Simulation summary

## Sc2AsS (R-3m)
hybrid DFT (HSE06) results
near-Fermi-level density of states (DOS, window half-width ≈ 0.4 eV): 0.307 states/eV per atom

## Hf2SiGeO8 (P2/c), superlattice, 2/2 stacking
MACE-MPA-0 (machine-learned potential) results
bulk modulus B_0: 208 GPa

## Hf3Nb3Sn2 (R32), superlattice, 1/1 stacking
HSEsol results
near-Fermi-level density of states (DOS, window half-width ≈ 0.4 eV): 0.903 states/eV per atom

## Ca2MoWO8 (I-4), superlattice, 1/1 stacking
MVS results
computed band gap: 4.2 eV

## HfPtCo2Ni2 (Imm2), superlattice, 1/1 stacking
SevenNet-0 (machine-learned potential) results
VRH shear modulus G: 59.99 GPa
polycrystalline Young's modulus (Hill): 162.8 GPa
ω_max(Γ) of the simulation cell: 345.5 cm⁻¹
ν (Hill average): 0.357
polycrystalline P-wave velocity: 4.531 km s⁻¹
speed of sound (shear waves, polycrystal): 2.138 km s⁻¹

## orthorhombic GeS
hybrid DFT (HSE06) results
computed band gap: 1.7 eV
lab value: band gap 1.59 eV (single crystal, room-temperature absorption)

## PbSnTeSe (Cm)
r2SCAN+rVV10 results
electron effective mass m*: 0.21 m₀

## ZrTiGaC (Pm), 2 + 2 superlattice
DFT (r2SCAN) results
average bond length from Zr to its 3 closest atoms: 2.277 Å
average bond length from Ti to its 3 closest atoms: 2.135 Å

## Mg4RhNi2Ag (R-3m)
DFT (r2SCAN) results
mean atomic volume: 15 Å^3/atom

## MgZnSn2Sb4 (I-4), superlattice, 3/3 stacking
DFT (r2SCAN) results
mean atomic volume: 33 Å^3/atom

## ZrNbFe (P4/mmm), superlattice, 1/1 stacking
TPSS results
magnetic moment: 0.3 μB per atom

## FeNi4Pt (Amm2)
EAM (force field) results
bulk modulus B_0: 187 GPa

## Hf2Sc4CuAu (Pmmm), superlattice, 1/1 stacking
BEEF-vdW results
near-Fermi-level density of states (DOS, window half-width ≈ 0.4 eV): 1.161 states/eV per atom

## V2CoIrNi2Si6 (Pm), superlattice, 1/1 stacking
DFT (r2SCAN) results
remark: doubtful: the gap is so narrow that the bands may be inverted
electron effective mass m*: 4.39 m₀

## Pt2Mo-type VNi2 (Immm)
DFT (r2SCAN) results
E_form: -0.2 eV/atom

## Hf2CTe (R3m)
DFT (PBEsol) results
mean atomic volume: 17 Å^3/atom

## Ta4MnP (P4/mcc)
PBEsol+DMFT results
largest long-lived d-shell local moment in the paramagnetic state: 0.519 μB
largest instantaneous d-electron local moment: 2.011 μB
quasi-particle mass in units of the bare band mass: 1.152

## 2H-SnS2 (P-3m1)
HSE06+D3 results
theoretical density: 4.334 g/cm3
average distance from each atom to its closest neighbor: 2.557 Å
a: 3.648 Å
c-axis length: 6.079 Å
average bond length from S to its 3 closest atoms: 2.557 Å
lab value: density 4.5 g/cm³ (288 to 298 K), a = 3.639, c = 5.884 Å (CdI2 type)

## Ag2BiSb (Pmma), superlattice, 1/1 stacking
DFT (r2SCAN) results
mean atomic volume: 24 Å^3/atom

## InGaBiAs (Pmm2), superlattice, 3/3 stacking
PET-MAD-S 1.6 (machine-learned potential) results
mean atomic volume: 30 Å^3/atom

## SrCaVO3 (P2/m), superlattice, 1/1 stacking
hybrid DFT (HSE06) results
remark: not the ground state
maximum local spin moment: 2.477 μB

## RuSiTe4 (P21/c), superlattice, 1/1 stacking
PET-OMat-S (machine-learned potential) results
mean atomic volume: 25 Å^3/atom

## HfZrSSe3 (Pm)
LAK results
remark: doubtful
electron effective mass m*: 0.58 m₀

## HfZrCu2Sn4 (P4mm)
optB88-vdW results
near-Fermi-level density of states (DOS, window half-width ≈ 0.4 eV): 0.433 states/eV per atom

## CoNi (P4/mmm), superlattice, 3/3 stacking
DFT (r2SCAN) results
computed band gap: 0.0 eV

## Hf2Fe2Ir2AlGa (P-4m2), superlattice, 1/1 stacking
DFT (PBEsol) results
near-Fermi-level density of states (DOS, window half-width ≈ 0.4 eV): 0.295 states/eV per atom

## TaCoNiAl (P3m1), superlattice, 3/3 stacking
PBEsol+SOC results
computed band gap: 0.0 eV

## VRu3 (Pm-3m)
WC results
near-Fermi-level density of states (DOS, window half-width ≈ 0.4 eV): 1.153 states/eV per atom

## BSe, atomically thin sheet, bilayer, one layer rotated by 180°, Se directly above Se
mBEEF results
E_vac − E_CBM: 3.0 eV

## CaWO4 (I41/a)
DFT (PBEsol) results
E_form: -2.7 eV/atom
lab value: formation enthalpy -1640.2 kJ/mol (tetragonal, 298 K)

## TaTiMn4B2 (C2/m), superlattice, 2/2 stacking
DFT (PBEsol) results
mean atomic volume: 11 Å^3/atom

## NaLiCa2Cl6 (R3), 2 + 2 superlattice
hybrid DFT (HSE06) results
directional harmonic mean hole mass ⟨1/m_h*⟩⁻¹: 1.446 m₀